Computed values

Task: estimate the PET-OMat-S (machine-learned potential) result for Al$_{5}$Cu$_{3}$ in Pmm2 (-0.75% axial strain in the [001] direction).
Answer: cell volume per atom 14.3 Å³ per atom

Q: What does GW (G0W0@PBE) give for rock-salt lithium chloride?
A: The calculated E$_{g}$^dir is 9.081 eV.
When it is measured, the band gap is 9.4 eV (rock salt, mostly low-temperature values).

Task: estimate the GGA-PBE result for a 2D slab of gallium telluride.
Answer: ionization energy 5.30 eV

Q: What does r²SCAN+D3(BJ) give for Hg5ZnP2BiAs in Amm2 (remark: doubtful)?
A: The D(E) averaged from about 0.2 eV below to about 0.2 eV above E$_{F}$ is 0.153 states/eV per atom.

Q: What does PET-OMat-S (machine-learned potential) give for KSc3VP4 in P-43m?
A: The Hill-averaged shear modulus G$_{H}$ is 3.33 GPa, the E$_{Hill}$ is 9.75 GPa, the elastic stiffness c11 is 65.27 GPa, the elastic stiffness c12 is 36.82 GPa and the elastic stiffness c44 is 0.43 GPa.

Task: estimate the GGA-PBEsol result for Ta2O5 in Pmm2 (+2.4% biaxial strain in the (001) plane).
Answer: harmonic mean of the directional hole effective masses 1.868 m_0, total energy per atom referenced to zero strain 16.56 meV per atom and average of the two in-plane principal stresses (tension taken as positive) 9.263 GPa

Task: estimate the GGA-PBEsol result for IrMo$_{2}$ZrSi$_{4}$ in Pm.
Answer: ρ 8.317 g/cc, mean nearest-neighbor separation 2.482 Å, lattice parameter a 4.913 Å, length of lattice vector b 3.976 Å, unit-cell parameter c 6.016 Å and lattice angle β of the conventional cell 93.12 degrees

Q: What does r²SCAN+D3(BJ) give for AlBN$_{2}$ in Pmm2 (under 3 GPa pressure)?
A: The cell volume per atom is 10.8 Å³ per atom.

Q: What does PET-OMat-S (machine-learned potential) give for HfTiO4 in I-4m2 (+2% biaxial strain in the (001) plane)?
A: The cell volume per atom is 13.1 Å³ per atom.

Task: estimate the GGA-PBEsol result for B20 iron monosilicide.
Answer: longitudinal wave velocity of the polycrystalline aggregate 8.253 km/s, transverse acoustic velocity v$_{T}$ in polycrystalline form 4.839 km/s and Debye temperature Θ$_{D}$ from the average sound velocity 725.0 K
In the lab, FeSi (P213) shows a Debye temperature of 520 K.

Q: What does SevenNet-l3i5 (machine-learned potential) give for PbSi$_{5}$C$_{5}$Sn in Pm?
A: The cell volume per atom is 14.8 Å³ per atom.

Task: estimate the PBE+D3 result for Ge3Si3N8 in Imm2.
Answer: average electron effective mass 0.37 m_0

Q: What does GGA-PBE give for Ba3Al2Si2 in Immm (+3% biaxial strain in the (100) plane)?
A: The cell volume per atom is 33.2 Å³ per atom.
As measured, unstrained Ba3Al2Si2 (Immm) has a volume of 29.86 Å³/atom (diffraction).

Q: What does r2SCAN meta-GGA give for NbRb$_{3}$O$_{8}$ in I$\bar{4}$2m?
A: The ε(0) is 8.2.

Task: estimate the DFT-LDA result for ordered WS$_{0.5}$Se$_{1.5}$ in Pmm2 (remark: doubtful: it includes the strain energy of another functional's geometry).
Answer: ΔH$_{f}$ -0.71 eV per atom

Task: estimate the MACE-MPA-0 (machine-learned potential) result for GeSi3C3Sn in P3m1 (+1% uniaxial strain along [1-100], other dimensions held) (remark: doubtful: it relaxed to a cell whose proportions differ from the given one's by over 8%).
Answer: total energy per atom referenced to zero strain 0.789 meV per atom and axial stress under uniaxial loading (tensile positive) 1.769 GPa

Q: What does GFN1-xTB (tight binding) give for ordered WSe$_{0.25}$S$_{1.75}$ in R3m (under biaxial strain of +0.5% in the (0001) plane)?
A: The calculated E$_{g}$^dir is 2.104 eV.

Task: estimate the DFT-LDA result for GaAlPSb in R3m (-2.25% biaxial strain in the (0001) plane) (remark: doubtful: the average over energy may be far from the value at the Fermi level itself, and can even change the other way).
Answer: D(E) averaged from about 0.2 eV below to about 0.2 eV above E$_{F}$ 0.045 states/eV per atom

Task: estimate the MACE-MPA-0 (machine-learned potential) result for CsReS4 in I41/amd.
Answer: ΔH$_{f}$ -0.56 eV per atom

Q: What does WC give for CuPt-ordered In$_{0.5}$Ga$_{0.5}$Sb (under biaxial strain of +1% in the (0001) plane)?
A: The calculated E$_{gap}$ is 0.00 eV.
In the lab, unstrained In0.5Ga0.5Sb (alloy, F-43m) shows a band gap of 0.43 eV.

Task: estimate the GGA-PBEsol result for In6As5Sb in P3m1 (remark: doubtful).
Answer: Hill-averaged shear modulus G$_{H}$ 17.18 GPa, E$_{Hill}$ 46.48 GPa, elastic stiffness c11 76.22 GPa, elastic stiffness c12 50.87 GPa, elastic stiffness c13 30.30 GPa and elastic stiffness c33 99.23 GPa

Task: estimate the GGA-PBE result for SrCu2Ge2 in I4/mmm.
Answer: D(E) averaged from about 0.2 eV below to about 0.2 eV above E$_{F}$ 0.323 states/eV per atom

Task: estimate the PET-OMat-S (machine-learned potential) result for purple plague (AuAl$_{2}$).
Answer: Hill-averaged shear modulus G$_{H}$ 3.54 GPa, E$_{Hill}$ 10.46 GPa, elastic stiffness c11 80.99 GPa, elastic stiffness c12 78.66 GPa, elastic stiffness c44 7.11 GPa and Poisson's ratio (Hill) 0.478

Task: estimate the GGA-PBEsol result for manganese telluride in P6$_{3}$/mmc (under biaxial strain of +3.6% in the (0001) plane).
Answer: lattice parameter a 4.115 Å, unit-cell parameter c 6.010 Å, ρ 6.878 g/cc, mean nearest-neighbor separation 2.811 Å, smallest first-neighbour distance of manganese 2.811 Å and largest Mn–ligand distance in the first coordination shell 3.005 Å
Experiment gives unstrained MnTe (NiAs type, P63/mmc) a = 4.132, c = 6.712 Å. Experiment gives unstrained MnTe (α, NiAs type, P63/mmc) a density of 6.08 g/cm³ (293 K, X-ray unit cell volume).